Q: What does DD-RSH-CAM with spin-orbit coupling give for Na2SrGeS4 (space group R3c) (on the r2SCAN structure)?
A: The calculated E_gap is 4.8 eV.
Experimentally, it has a band gap of 3.8 eV (powder, optical absorption edge).

Q: What does HSE06, corrected for spin-orbit coupling give for BaAg2SnS4 (space group I222, no. 23)?
A: The calculated E_gap is 1.4 eV.
Experimentally, it has a band gap of 1.77 eV (orthorhombic, single crystal).

Q: What does r2SCAN0 give for Ag8GeS6 (space group Pna2_1, no. 33) (r2SCAN-optimized structure)?
A: The calculated E_gap is 2.5 eV.
When it is measured, the band gap is 1.39 eV (single crystal, photocurrent quantum yield spectra).

Q: What does vdW-DF2 give for Cs2CdGe3Se8 (space group P212121)?
A: The calculated E_gap is 1.0 eV.
Measurements on Cs2CdGe3Se8 (P212121) find a band gap of 2.49 eV (orthorhombic).

Task: estimate the BLYP result for B1 RbCl.
Answer: calculated E_gap 4.7 eV
Experiment gives it a band gap of 8.2 eV (rocksalt, 80 K, direct, Γ15(3/2)-Γ1 interband threshold, optical absorption).

Q: What does HSEsol give for wurtzite CdS (space group P6_3mc, no. 186)?
A: The calculated E_gap is 2.1 eV.
As measured, CdS (P63mc) has a band gap of 2.4 eV (bulk).

Task: estimate the r2SCANh result for CsCeCdSe3 (space group Cmcm).
Answer: calculated E_gap 2.7 eV
When it is measured, the band gap is 2.4 eV (orthorhombic).

Task: estimate the BEEF-vdW result for Ba3Ta2Se9 (space group P2_1/c, no. 14).
Answer: calculated E_gap 1.4 eV
Measurements on it find a band gap of 1.6 eV (monoclinic Ba3TM2Se9 type, powder, 298 K, UV-vis diffuse reflectance).

Q: What does vdW-DF2 give for BaMnF4 (space group Cmc2_1, no. 36)?
A: The calculated E_gap is 2.5 eV.

Q: What does HSE06 give for Na2MnGe2Se6 (space group I4/mcm, no. 140) (based on the r²SCAN-rVV10 crystal structure)?
A: The calculated E_gap is 2.4 eV.
As measured, it has an optical gap of 1.93 eV (an indirect gap, at an unstated temperature, by UV-vis-NIR spectroscopy).

Q: What does B3LYP give for forsterite (Mg2SiO4) (space group Pnma, no. 62) (r2SCAN-optimized structure)?
A: The calculated E_gap is 7.1 eV.
When Mg2SiO4 (Pnma) is measured, the band gap is 8.8 eV (forsterite).

Task: estimate the PBEsol result for alpha-Cs3Sb2Cl9 (space group P321, no. 150).
Answer: calculated E_gap 2.2 eV
As measured, Cs3Sb2Cl9 (P321) has a band gap of 2.96 eV (powder, diffuse reflectance).

Q: What does r2SCAN+D3 give for YbAs (space group Fm-3m)?
A: The calculated E_gap is 0.0 eV.
As measured, YbAs (Fm-3m) has a band gap of 0 eV (a metal, no gap).

Q: What does HSEsol give for Sc3CrO6 (space group R-3, no. 148)?
A: The calculated E_gap is 4.9 eV.

Task: estimate the r2SCAN+rVV10 result for pyrite FeS2 (space group Pa-3, no. 205).
Answer: calculated E_gap 0.9 eV

Q: What does G0W0@r2SCAN, plus r2SCAN's shift by spin-orbit coupling give for ZnAs (space group Pbca, no. 61) (r2SCAN-optimized structure)?
A: The calculated E_gap is 0.9 eV.
Measurements on it find a band gap of 0.9 eV (diffuse reflectance).